{"formula": "β-strontium orthosilicate", "sg": "P2₁/c, No. 14", "xc": "r²SCAN", "shear modulus G [GPa]": 50, "Young's modulus (Y) [GPa]": 127}
{"formula": "tetragonal Zr₂Co(110) slab", "sg": "I4/mcm, No. 140", "xc": "r²SCAN", "E_vac − EF [eV]": 3.4}
{"formula": "stillwellite-type lanthanum borogermanate", "sg": "P3₁, No. 144", "xc": "r²SCAN", "volume [Å^3/atom]": 12, "measured": "volume = 12.23 Å³/atom (diffraction)"}
{"formula": "InSn2Te3", "sg": "P-3m1", "xc": "r²SCAN+rVV10", "charge-current spin polarization Pj (majority spin positive) [%]": 0.00, "root mean square Fermi velocity [10⁵ m/s]": 7.38, "smallest principal plasma frequency [eV]": 3.65, "product of bulk resistivity and electron mean free path [10⁻¹⁶ Ω m²]": 26.6, "resistivity × electron MFP, best axis [10⁻¹⁶ Ω m²]": 23.5, "resistivity times electron mean free path along the axis where the product is largest [10⁻¹⁶ Ω m²]": 28.5}